With HSEsol, we obtain for Rb₂PaNbS₆ [#225] an atomic volume of 25.2 Å³/atom. Calculations on InSbSiSe₅ [#2] with r²SCAN+rVV10 yield an atomic volume of 27.7 Å³/atom. With HSE06+D3, we obtain for CoHfS₃ [#11] an atomic volume of 19.0 Å³/atom. Calculations on TaFe2As3 [Pnma] with r²SCAN+rVV10 yield an atomic volume of 15.6 Å³/atom. Calculations on InS [#92] with r²SCAN+rVV10 yield an atomic volume of 22.4 Å³/atom. When InS (Pnnm) is measured, the volume is 23.29 Å³/atom (diffraction). With r²SCAN+rVV10, we obtain for Ag4NiTe4 [R-3] an atomic volume of 22.6 Å³/atom. Calculations on ZrTiGe₂N₅ [#156] with r2SCAN yield an atomic volume of 11.7 Å³/atom. With r2SCAN, we obtain for rock-salt PdC an atomic volume of 10.7 Å³/atom. Calculations on RbAgSnBi₂ [#164] with r2SCAN yield an atomic volume of 35.5 Å³/atom. With r²SCAN+rVV10, we obtain for LiScGeS₄ [#63] an atomic volume of 20.5 Å³/atom. Calculations on CsLi2As [I41/amd] with r2SCAN yield an atomic volume of 37.3 Å³/atom. Calculations on maghrebite (MgAl₂(AsO₄)₂(OH)₂·8H₂O) with r2SCAN yield an atomic volume of 8.5 Å³/atom. In experiments on MgAl2(AsO4)2(OH)2·8H2O (P-1), the volume is 8.80 Å³/atom (diffraction).